DFT results

Task: estimate the BLYP+D3(BJ) result for Mg2SnTe4 (space group I-42m).
Answer: elastic modulus C13 27.93 GPa, elastic modulus C33 44.67 GPa, elastic modulus C44 18.28 GPa, Poisson's ratio (Voigt–Reuss–Hill average) 0.317, longitudinal acoustic velocity (polycrystalline average) 3.048 km s⁻¹ and isotropic aggregate VS 1.579 km s⁻¹

Q: What does GW (G₀W₀@HSE06) give for Ag₃PS₄ (silver orthothiophosphate) (space group I4̄2m) (-3% equibiaxial strain in (001), other strain components zero)?
A: The computed band gap Eg is 2.52 eV.
Experimentally, unstrained Ag3PS4 (Pmn21) has an optical gap of 2.43 eV (at room temperature, by diffuse reflectance).

Q: What does r2SCAN give for CrSn₂ (space group P6₂22)?
A: The magnetic moment is 1.29 Bohr magnetons per atom.

Task: estimate the HSE06+D3 result for PdN2F14 (space group I4/m) (+3% biaxial strain in the (001) plane).
Answer: unit-cell parameter a 7.116 angstrom, unit-cell edge length c 8.933 angstrom, crystal density 2.939 g cm⁻³, average nearest-neighbour interatomic distance 1.558 angstrom, shortest Pd nearest-neighbour distance 1.908 angstrom and largest Pd–ligand distance in the first coordination shell 1.914 angstrom

Q: What does HSE06 give for Li2MgHgN2 (space group R3m)?
A: The computed band gap Eg is 0.46 eV.

Q: What does PBEsol give for GdSCl (space group P4/nmm)?
A: The magnetic moment is 2.33 Bohr magnetons per atom.

Q: What does HSE06+D3 give for C₄F₆ (space group R3̄m) ((0001) in-plane biaxial strain of +3%)?
A: The crystal density is 1.824 g cm⁻³, the average nearest-neighbour interatomic distance is 1.312 angstrom, the shortest F nearest-neighbour distance is 1.342 angstrom, the largest F–ligand distance in the first coordination shell is 1.342 angstrom and the out-of-plane strain normal to (0001) is -0.086 %.

Q: What does PET-MAD-S 1.6 (machine-learned potential) give for YScIn2N4 (space group I-4m2)?
A: The compression modulus is 185 GPa.